Computed values

MgCdIn4O8 [F-43m] by DFT-PBEsol → calculated band gap 1.41 eV
double perovskite Ba2O6ScTa by DFT-HSE06 → calculated smallest direct gap 4.647 eV; vs experiment: band gap 4.66 eV (powder, diffuse reflectance)
monoclinic As2MgSi [No. 8] by DFT-PBEsol → bulk modulus 60 GPa
trigonal HfS6Te2W3 [No. 156] by r²SCAN+D3(BJ) → formation energy -0.85 eV per atom